zinc-blende AlP in No. 216 (structure relaxed at the r²SCAN level) was studied in LC-ωPBE, where its calculated band gap E_g equals 6.67 eV. When it is measured, the band gap is 2.45 eV (300 K).
α-MnS in No. 225 was studied in HSE06, where its a-axis lattice constant equals 5.206 Å. Measurements on MnS (Fm-3m) find a = 5.224 Å (rock salt, diffraction reference card).
BaEr2ZnO5 in No. 62 was studied in BLYP, where its mean atomic volume equals 14.4 Å3/atom. In the lab, it shows a volume of 13.72 Å³/atom (diffraction).
Within vdW-DF3-opt2, Cs2AgSbCl6 double perovskite in No. 225 is found to have an a-axis lattice constant of 10.624 Å. Measurements on it find a = 10.701 Å (powder X-ray diffraction).